DFT results

- ZnH12TeO9 (space group R3), at 3 GPa: GGA-PBEsol atomic volume 8.1 Å^3/atom
- Ti2TaIr (space group P4/mmm, No. 123): PET-MAD-S 1.6 (machine-learned potential) atomic volume 16.0 Å^3/atom
- xenon dibromide (space group I4/mmm, No. 139): r2SCAN+D3(BJ) atomic volume 46.9 Å^3/atom
- Ba4Mg4AlGa3 (space group I4mm), +1.5% uniaxial strain along [110]: GGA-PBEsol atomic volume 29.9 Å^3/atom
- Ba2Sc2O5 (space group P4/mmm, No. 123), at a pressure of 9 GPa: PET-OMat-S (machine-learned potential) atomic volume 15.0 Å^3/atom
- hafnium (space group R-3m, No. 166): r2SCAN-L atomic volume 22.4 Å^3/atom [measured: Hf (P63/mmc): volume = 22.38 Å³/atom (diffraction)]
- Co9ZnGa2 (space group P4/mmm), at 4 GPa: PET-OMat-S (machine-learned potential) atomic volume 11.3 Å^3/atom
- Sc3Mn2Ag (space group P4/mmm, No. 123): GGA-PBEsol atomic volume 16.9 Å^3/atom
- half-Heusler TiPtGe (space group F-43m), +1.5% uniaxial strain along [110]: GGA-PBEsol atomic volume 17.4 Å^3/atom
- TaTcIrAl (space group F-43m, No. 216): r²SCAN atomic volume 14.9 Å^3/atom
- LaPt2Zn2 (space group P4/mmm, No. 123): r²SCAN atomic volume 19.6 Å^3/atom
- In4NAs3 (space group P3m1, No. 156): GFN1-xTB (tight binding) atomic volume 24.8 Å^3/atom
- Mg2Sn2S3Se (space group R-3m): r²SCAN atomic volume 21.8 Å^3/atom
- RuSb4 (space group C2221, No. 20): SevenNet-l3i5 (machine-learned potential) atomic volume 25.8 Å^3/atom
- zinc cyanamide (space group R-3m, No. 166): WC atomic volume 10.4 Å^3/atom [measured: ZnCN2 (I-42d): volume = 13.16 Å³/atom (293 K, diffraction)]
- SrSb4O6Br2 (space group I4/mmm, No. 139): vdW-DF3-opt1 atomic volume 17.7 Å^3/atom
- Ca2LaAgS4 (space group P2/m, No. 10): GGA-PBEsol atomic volume 22.6 Å^3/atom
- LaMnGe (space group P4/nmm, No. 129), uniaxial [001] strain of -1%: r²SCAN (remark: doubtful: it relaxed to a cell whose proportions differ from the given one's by over 8%) atomic volume 23.0 Å^3/atom
- Mo3ReSe4Te4 (space group Pm, No. 6), uniaxial [010] strain of +1%: rev-vdW-DF2 atomic volume 22.8 Å^3/atom
- ordered In0.625Ga0.375Te (space group Pm, No. 6), ε_biax = +0.5% in the (001) plane: GGA-PBEsol atomic volume 27.9 Å^3/atom
- C4H6N2S2Sn (space group Pmmn, No. 59): r2SCAN+D3(BJ) atomic volume 13.6 Å^3/atom [measured: volume = 13.92 Å³/atom (174 K, diffraction)]
- Ca2TiSnPN3 (space group Pm, No. 6): r²SCAN atomic volume 14.9 Å^3/atom
- tantalum phosphide (space group P-62m, No. 189): AM05 atomic volume 17.4 Å^3/atom
- TiSnSe4 (space group Imm2, No. 44): r2SCAN+rVV10 atomic volume 25.1 Å^3/atom